Simulation summary

[PBE0] antiferrodistortive SrTiO3, neutral titanium vacancy (VTi), 40-atom supercell: calculated widest DOS gap near the Fermi level EF = 1.881 eV, calculated occupied-unoccupied gap = 0.000 eV, maximum local spin moment = 0.471 μB [expt.: undoped SrTiO3 (perovskite, I4/mcm): band gap 3.26 eV (single crystal, 3 K, optical absorption)]
[GGA-PBE] triclinic Ga4Al2P5Sb in P1, No. 1, neutral gallium vacancy (VGa) (site 2 of 4), 24-atom supercell: calculated widest DOS gap near the Fermi level EF = 0.622 eV, calculated occupied-unoccupied gap = 0.000 eV
[GGA-PBEsol] wurtzite LiBr, substitutional sodium on the lithium site (NaLi), 1 of 18 replaced: calculated widest DOS gap near the Fermi level EF = 4.710 eV, calculated occupied-unoccupied gap = 4.710 eV [expt.: undoped LiBr (NaCl structure, Fm-3m): band gap 7.6 eV]
[TPSS] monoclinic SiO2 in P2_1, No. 4, neutral silicon vacancy (VSi) (site 1 of 2), 36-atom supercell: calculated widest DOS gap near the Fermi level EF = 3.807 eV, calculated occupied-unoccupied gap = 1.185 eV [expt.: undoped SiO2 (phase not stated): band gap 8.8 eV (approximate value)]
[r²SCAN] AlTaO4 in Pbcn, Nb substituting for Ta, 1 in 8: calculated widest DOS gap near the Fermi level EF = 3.637 eV, calculated occupied-unoccupied gap = 3.637 eV
[PBE0@PBE] BN, Se substituting for N in a sheet, 1 in 16: calculated widest DOS gap near the Fermi level EF = 3.355 eV, calculated occupied-unoccupied gap = 1.901 eV, net spin magnetisation per cell = 1 μB, maximum local spin moment = 0.046 μB
[LDA] rhombohedral Al4C3 in R-3m: calculated widest DOS gap near the Fermi level EF = 1.297 eV, calculated occupied-unoccupied gap = 1.297 eV [expt.: band gap 2.3 eV (single crystal, optical absorption)]
[GGA-PBEsol] trigonal AlBN2 in P3m1, No. 156, ε_biaxial = -2%, strain plane (0001) in the ordered-cell basis: calculated widest DOS gap near the Fermi level EF = 3.433 eV, calculated occupied-unoccupied gap = 3.433 eV
[HSE] La3YO6 in Cm: calculated widest DOS gap near the Fermi level EF = 5.387 eV, calculated occupied-unoccupied gap = 5.387 eV
[r²SCAN] trigonal GaAlB4N6 in P3m1, No. 156: calculated widest DOS gap near the Fermi level EF = 3.692 eV, calculated occupied-unoccupied gap = 3.692 eV
[HSE06@PBE] SnSiO4 in C2221, P substituting for O (site 1 of 2), 6.25% P: calculated widest DOS gap near the Fermi level EF = 2.478 eV, calculated occupied-unoccupied gap = 2.478 eV, net spin magnetisation per cell = 1 μB, maximum local spin moment = 0.315 μB
[r²SCAN] monoclinic SnWO5 in Pm, No. 6, substitutional vanadium on the tungsten site (site 1 of 2), 1 of 4 replaced: calculated widest DOS gap near the Fermi level EF = 1.552 eV, calculated occupied-unoccupied gap = 0.000 eV